Simulation summary

According to PBEsol, Co3Rh (P-6m2, hexagonal) (uniaxial strain ∥ [0001]: +0.5%) has a lattice constant a of 2.550 Å, a lattice constant c of 8.112 Å, a density of 10.16 g/cm³, a mean distance to the nearest neighbour of 2.464 Å, a shortest distance from Rh to its first shell of neighbours of 2.550 Å and a longest distance from Rh to its first shell of neighbours of 2.578 Å.

According to PBEsol, CuIr2Zr3 (Cmmm, orthorhombic) has a computed band gap of 0.00 eV.

At the r²SCAN level, CdCu2GeS3Se (P1, triclinic) shows a mean electron effective mass of 0.12 m_e.

According to LDA, Ba2In2O5 (Ima2) has a computed smallest direct gap of 0.840 eV. In the lab, it shows an optical gap of 2.94 eV (at an unstated temperature, by diffuse reflectance spectroscopy, on a polycrystal).